{"compound": "Ga5PSb4", "space_group": "Imm2", "system": "(100) surface, 6.3 Å film", "method": "HSE06 hybrid DFT", "remark": "doubtful: it includes the strain energy of another functional's geometry", "surface energy [J/m2]": 0.58}
{"compound": "Mg2Cd4Y3Ag3", "space_group": "Imm2, no. 44", "method": "r2SCAN meta-GGA", "mean distance from Cd to its 8 nearest neighbours [Å]": 3.034}
{"compound": "In2Al3P5", "space_group": "I-4m2, no. 119", "system": "substitutional S impurity at the P site (next to 4 In), 1-in-25 replacement", "method": "HSE06 hybrid DFT", "calculated widest gap near the Fermi level [eV]": 2.146, "calculated gap between filled and empty levels [eV]": 0.000}
{"compound": "L21 HfNi2Sn", "method": "optB86b-vdW", "remark": "doubtful: it includes the strain energy of another functional's geometry", "formation energy [eV/atom]": -0.53}
{"compound": "Pb4Sn2Se5Te", "space_group": "P3m1", "system": "Sb substituting for Pb (site 1 of 4), 1 in 12", "method": "PET-OMat-S (machine-learned potential)", "substitution energy [eV]": 0.94}
{"compound": "CdHg4SeSTe3", "space_group": "Pm", "method": "r2SCAN meta-GGA", "density [g/cm³]": 7.232, "mean distance to the nearest neighbour [Å]": 2.718, "lattice constant a [Å]": 7.792, "lattice constant b [Å]": 4.516, "lattice constant c [Å]": 18.56, "β of the conventional cell [°]": 97.89}
{"compound": "silver indium ditelluride", "space_group": "I-42d, no. 122", "method": "r2SCAN+SOC", "calculated widest gap near the Fermi level [eV]": 0.361, "calculated gap between filled and empty levels [eV]": 0.361, "lab value": "band gap = 1.04 eV"}
{"compound": "MoMn2Si", "space_group": "C2/m, no. 12", "method": "HSEsol", "calculated band gap [eV]": 0.00}
{"compound": "PtSeTe", "space_group": "P-3m1", "system": "neutral Se vacancy, 24-atom cell, from the pure elements", "method": "PET-OMAD-S (machine-learned potential)", "remark": "doubtful: it includes the strain energy of another functional's geometry", "formation energy [eV]": 1.82}
{"compound": "Mg2Au3Cu", "space_group": "Cmmm, no. 65", "method": "PET-MAD-S 1.6 (machine-learned potential)", "bulk modulus [GPa]": 84}
{"compound": "CdHg5Te6", "space_group": "P3m1", "system": "neutral Hg vacancy (site 4 of 5), 36-atom cell, from the pure elements", "method": "OFR2", "remark": "doubtful: it includes the strain energy of another functional's geometry", "formation energy [eV]": 1.71}
{"compound": "(100) TaRhNiZn surface", "space_group": "I-4m2, no. 119", "system": "d_slab = 7.7 Å", "method": "r2SCAN+rVV10", "surface energy [J/m2]": 2.71}
{"compound": "(10-10) Rb2NaIrBr6 surface", "space_group": "P-3m1, no. 164", "system": "d_slab = 19.1 Å", "method": "vdW-DF", "electron affinity [eV]": 2.83}
{"compound": "hcp copper", "space_group": "P63/mmc, no. 194", "system": "Al at a substitutional site, (0001)-oriented, in-plane biaxial strain of +1.5%, 1 of 36 sites doped", "method": "GGA-PBEsol", "lattice constant a [Å]": 2.562, "lattice constant c [Å]": 4.099, "mean distance from the doped site to its 12 nearest neighbours [Å]": 2.556, "change in volume per atom [%]": 0.010}
{"compound": "(11-20) Cs2SiH6 surface", "space_group": "P-3m1, no. 164", "system": "d_slab = 8.6 Å", "method": "GGA-PBEsol", "ionization energy [eV]": 3.76}
{"compound": "(010) FeCo6Ga3 surface", "space_group": "P21/m, no. 11", "system": "d_slab = 4.0 Å", "method": "vdW-DF-cx", "calculated band gap [eV]": 0.00}
{"compound": "(110) Zn2SeTe surface", "space_group": "I-42d, no. 122", "system": "d_slab = 18.6 Å", "method": "WC", "electron affinity [eV]": 3.99}
{"compound": "Sc2Mn2CSi2", "space_group": "I4/mmm, no. 139", "method": "DFT-LDA", "density of states within about 0.2 eV of the Fermi level [states/eV per atom]": 0.884, "spin polarisation near the Fermi level [%]": 18.98, "largest spin moment on one atom [μB]": 2.185}
{"compound": "HfTiSnS6", "space_group": "R3", "system": "Sc substituting for Hf, 1 in 4", "method": "r2SCAN+D3(BJ)", "lattice constant a [Å]": 6.225, "lattice constant c [Å]": 17.18, "mean distance from the doped site to its 6 nearest neighbours [Å]": 2.568, "change in volume per atom [%]": -1.584}
{"compound": "Hf2TiV2S10", "space_group": "P-3m1", "method": "PBEsol+DMFT", "largest lasting moment of a d shell in the paramagnet [μB]": 0.832, "largest instantaneous moment of a d shell [μB]": 1.900}
{"compound": "cubic strontium titanium oxide", "system": "substitutional La impurity at the Sr site, 1-in-8 replacement", "method": "r2SCAN meta-GGA", "lattice constant a [Å]": 3.916, "mean distance from the doped site to its 12 nearest neighbours [Å]": 2.723, "change in volume per atom [%]": 0.240}
{"compound": "LaYAl2", "space_group": "P4/mmm, no. 123", "method": "GGA-PBEsol", "lowest optical phonon at the zone centre (negative if imaginary) [cm⁻¹]": 97.61}
{"compound": "(101) Ti4NbGa3 surface", "space_group": "I4/mcm, no. 140", "system": "d_slab = 6.7 Å", "method": "r2SCAN meta-GGA", "remark": "doubtful", "work function [eV]": 3.86}
{"compound": "(100) BaLaBi surface", "space_group": "I4/mmm, no. 139", "system": "d_slab = 7.4 Å", "method": "r2SCAN+D4+SOC", "density of states within about 0.2 eV of the Fermi level [states/eV per atom]": 1.075}